| Formula | Symmetry | System | observed | Theory | Remark | Result |
|---|---|---|---|---|---|---|
| anatase (TiO$_2$) | - | under biaxial strain of -3% in the (100) plane | unstrained TiO2 (anatase, I41/amd): highest zone-centre phonon 639 cm⁻¹ (powder, Raman) | GGA-PBE | without LO-TO splitting | ω$_{max}$(Γ) 672 cm⁻¹ |
| PdPt$_3$ | R-3m, no. 166 | - | - | LDA | doubtful: it includes the strain energy of another functional's geometry | formation enthalpy -0.01 eV/atom |
| ScIn$_3$Ga$_2$As$_6$ | Cm, no. 8 | - | - | GGA-PBE | doubtful: it includes the strain energy of another functional's geometry | formation enthalpy -0.33 eV/atom |
| CrO2 | Pbcn | - | CrO2 (P42/mnm): density 4.9 g/cm³ | GGA-PBEsol | - | ρ 5.074 g/cm^3; average nearest-neighbor distance 1.878 Å; lattice parameter a 4.270 Å; lattice parameter b 5.345 Å; c lattice constant 4.818 Å; d$_{min}$(Cr–any atom) 1.878 Å |
| ThNi$_2$ | Fd-3m, no. 227 | - | - | SevenNet-0 (machine-learned potential) | - | Hill shear modulus 10.50 GPa; Hill-averaged Young's modulus 30.66 GPa; C11 136.0 GPa; C12 121.3 GPa; C44 13.32 GPa; Voigt-Reuss-Hill Poisson ratio ν$_{VRH}$ 0.460 |
| HfTiO$_4$ | Pmc2$_1$, no. 26 | under biaxial strain of +0.75% in the (100) plane | unstrained HfTiO4 (Pbcn): density 7.21 g/cm³ | r²SCAN | - | lattice parameter a 3.848 Å; lattice parameter b 9.401 Å; c lattice constant 6.180 Å; ρ 4.313 g/cm^3; average nearest-neighbor distance 1.897 Å; smallest first-neighbour distance of hafnium 1.922 Å |
| YAu | Pm-3m | on the lattice of YCu | - | r²SCAN | - | average DOS within approximately ±0.2 eV of the Fermi level 0.503 states/eV per atom; ⟨v$_F$⟩ 7.105 10⁵ m/s |
| TiSn$_2$S$_4$Se$_2$ | P3m1, no. 156 | applied [1-100]–[0001] shear of +2.25% | - | r²SCAN+D3(BJ) | - | average nearest-neighbor distance 2.548 Å; smallest first-neighbour distance of titanium 2.447 Å; longest Ti–X distance (X = first-shell neighbor) 2.597 Å |
| AuCu3-type ThSn$_3$ | - | - | - | AM05+SOC | doubtful | average DOS within approximately ±0.2 eV of the Fermi level 0.814 states/eV per atom; ⟨v$_F$⟩ 5.228 10⁵ m/s |
| hexagonal CdTe | - | - | CdTe (F-43m): volume 34.01 Å³/atom (diffraction) | Stillinger-Weber (force field) | - | average volume per atom 34.0 A^3/atom |
| SiSn | C2/c, no. 15 | under biaxial strain of +1% in the (001) plane | - | MACE-MPA-0 (machine-learned potential) | without LO-TO splitting | ω$_{max}$(Γ) 379 cm⁻¹ |
| TiPb2TaO6 | Pmm2 | - | - | GGA-PBE | - | formation enthalpy -2.22 eV/atom |
| GeSi2N4 | Pm | - | - | GFN1-xTB (tight binding) | - | electron effective mass m* 0.89 mₑ |
| ThSi | P6$_3$/mmc, no. 194 | uniaxially strained by +1.5% along [0001] | - | GGA-PBEsol | - | lowest Γ-point phonon frequency excluding acoustic modes (imaginary reported as negative) 54.81 cm⁻¹ |
| B2 NiAl | - | under biaxial strain of -1.5% in the (001) plane | - | MACE-MPA-0 (machine-learned potential) | - | E(ε) − E(0) 2.413 meV/atom; average in-plane stress (σ$_{xx}$ + σ$_{yy}$)/2 (tensile > 0) -2.008 GPa |
| Ta$_2$Nb$_5$C$_7$ | C2/m, no. 12 | C2/m ordered phase, 33% dissimilar pairs | - | PET-OMat-S (machine-learned potential) | - | average volume per atom 11.4 A^3/atom |
| CsCl-type BeCo | - | - | - | GGA-PBEsol | - | magnetic moment 0.19 μB per atom |
| Sn$_2$Si$_3$C$_4$Ge | P3m1, no. 156 | (0001) plane strained biaxially by -2.25%, remaining dimensions unchanged | - | GGA-PBEsol | - | average DOS within approximately ±0.2 eV of the Fermi level 0.145 states/eV per atom |
| Co$_2$GeSi | P2$_1$, no. 4 | uniaxially strained by +2% along [100] | - | CHGNet 0.3.0+D3(BJ) (machine-learned potential) | - | E(ε) − E(0) 1.431 meV/atom; σ (uniaxial, tension positive) 1.841 GPa |
| GeInSbTe$_4$ | I-4m2, no. 119 | - | - | GGA-PBE | - | formation enthalpy -0.06 eV/atom |
| Li2VSe2 | P-4m2 | - | - | MACE-MPA-0 (machine-learned potential) | - | formation enthalpy -0.81 eV/atom |
| GaAlN$_2$ | P3m1, no. 156 | - | - | r²SCAN | doubtful: it includes the strain energy of another functional's geometry | ΔE relative to Pmn21 4.67 meV/atom |
| TiN | - | - | - | TPSS | without LO-TO splitting | ω$_{max}$(Γ) 541 cm⁻¹ |
| LiMgGa$_2$ | P2/m, no. 10 | - | - | MACE-MPA-0 (machine-learned potential) | - | formation enthalpy -0.23 eV/atom |
| Al5PAs4 | R3m | +2% biaxial strain in the (0001) plane | - | GFN1-xTB (tight binding) | - | average volume per atom 22.2 A^3/atom |
| TiWN2 | P-6m2 | - | - | GGA-PBEsol | - | average volume per atom 9.7 A^3/atom |
| WReO$_6$ | - | two-dimensional crystal | - | GGA-PBEsol | doubtful | average DOS within approximately ±0.2 eV of the Fermi level 0.270 states/eV per atom |
| In7AlN3Sb5 | P3m1 | - | - | GGA-PBE | doubtful: it includes the strain energy of another functional's geometry | formation enthalpy 0.19 eV/atom |
| PdTe2 | P-3m1 | at 6 GPa | - | GGA-PBEsol | - | lowest Γ-point phonon frequency excluding acoustic modes (imaginary reported as negative) 96.71 cm⁻¹ |
| WMoAl10 | P312 | +2% biaxial strain in the (0001) plane, other dimensions held | - | GGA-PBE | - | average nearest-neighbor distance 2.770 Å; smallest first-neighbour distance of aluminum 2.763 Å; longest Al–X distance (X = first-shell neighbor) 2.955 Å |
| VWO$_5$ | I4mm, no. 107 | - | - | r²SCAN | - | average DOS within approximately ±0.2 eV of the Fermi level 0.315 states/eV per atom |
| LaZnSn | Ima2 | -0.8% uniaxial strain along [010] | - | PET-MAD-S 1.6 (machine-learned potential) | doubtful: it relaxed to a cell whose proportions differ from the given one's by over 8% | average volume per atom 26.2 A^3/atom |